With RPA, on RPBE's structures, we obtain for the (100) face of BRh$_{3}$Zr (Pm-3m) (sites: 1) a H adsorption energy (RPA) of -0.54 eV.

With the study of a defect (r2SCAN+rVV10, along one configuration coordinate), we obtain for Ti on V's site in V2O5 (C2/m) a full width at half maximum of the defect emission at 300 K of 0.73 eV and a defect electron-phonon coupling strength (Huang-Rhys S) of 14.3.

Calculations on Nb$_{2}$O$_{8}$TiZn (P2) with r2SCAN+rVV10, averaged at 300 K yield an average hole effective mass of 2.92 m_e.

Calculations on the (001) surface of Sc5Bi4Se (I4/mmm) with RPBE yield an energy of oxygen adsorption with the revised Perdew–Burke–Ernzerhof (RPBE) functional of -0.62 eV, a *CO adsorption energy ΔE from RPBE of -0.62 eV and a RPBE ΔΔE_ads (O − CO) of 0.00 eV.

Calculations on Ag$_{16}$B$_{7}$Ga$_{9}$Se$_{32}$ (I-4) (no spin) with hybrid DFT (HSE06) yield a calculated electronic band gap of 1.82 eV.

Calculations on MoO$_{4}$Sc (C2/m) with DFT (r2SCAN) yield an E$_{f}$ of -2.82 eV per atom.

Calculations on the Ag$_{\mathrm{Mg}}$ defect in Cd$_{3}$MgS$_{4}$ (P-43m) with the study of a defect (r2SCAN+rVV10, against HSE06's band edges, with one trapped carrier's self-interaction removed) yield a mid-gap defect formation energy in the most favourable chemical-potential limit of 0.63 eV.

With hybrid DFT (HSE06), we obtain for Pb2WO5 (C2/m) a calculated smallest direct gap of 4.41 eV, a bandgap calculated with spin–orbit coupling (SOC) of 4.06 eV, a density of 7.70 g/cm3 and an energy above the convex hull of competing phases of -7 meV/atom. When it is measured, the band gap is 3.9 eV (powder, UV/Vis reflectance absorption edge). When Pb2WO5 (C2/c) is measured, the band gap is 3.4 eV (powder, UV/Vis reflectance edge).

Calculations on the Na$_{\mathrm{i}}$ defect in monoclinic Ba$_{2}$O$_{4}$Ti with r2SCAN, against HSE06's band edges yield a position of the defect's donor level below E$_{CBM}$ of 1.03 eV and a deepest defect energy level (above the VBM or below the CBM, whichever is closer) of 1.03 eV.

Calculations on beta-ZnP2 (P21/c) with DFT (r2SCAN) yield an E$_{f}$ of -0.33 eV per atom. In the lab, ZnP2 (phase not stated) shows a formation enthalpy of -24.3 kcal/mol (298 K).

With the study of a defect (r2SCAN, against HSE06's band edges, with one trapped carrier's self-interaction removed), we obtain for the Al$_{\mathrm{Si}}$ defect in 4H-CSi a mid-gap defect formation energy in the most favourable chemical-potential limit of 0.56 eV.

Calculations on Li8NbO6 (P-1) with hybrid DFT (HSE06) yield a calculated smallest direct gap of 2.03 eV.

Calculations on N$_{2}$OZr$_{6}$ (Pnnm) with DFT (r2SCAN) yield a magnetic moment per atom of 0.00 μ_B/atom.

With DFT (r2SCAN), we obtain for CdNaO$_{4}$V (Cmcm) a magnetic moment per atom of 0.00 μ_B/atom.

Calculations on Bi$_{5}$S$_{7}$ (C2/m) with r2SCAN+rVV10 yield an E$_{f}$ of -0.37 eV per atom.

With r2SCAN+rVV10, we obtain for CoAsS (P213) a magnetic moment per atom of 0.00 μ_B/atom.